InTaO4 [Cmmm], +1.5% biaxial strain in the (001) plane
functional: SCAN+rVV10
E_strained − E_unstrained: 5.015 meV/atom
average in-plane stress (σ_xx + σ_yy)/2 (tensile > 0): 4.954 GPa

orthorhombic InCl (indium(I) chloride) [Cmcm, #63], +1.5% biaxial strain in the (001) plane
functional: HSE
calculated VBM–CBM gap: 1.75 eV

rhombohedral Ca4N2ClI [R-3m, #166]
functional: HSE
calculated VBM–CBM gap: 3.38 eV

RuGa2 [P4/mmm]
functional: HSE
E_f: -0.44 eV per atom
measured: RuGa2 (Fddd): formation enthalpy = -123 kJ/mol (powder, high-temperature direct synthesis calorimetry)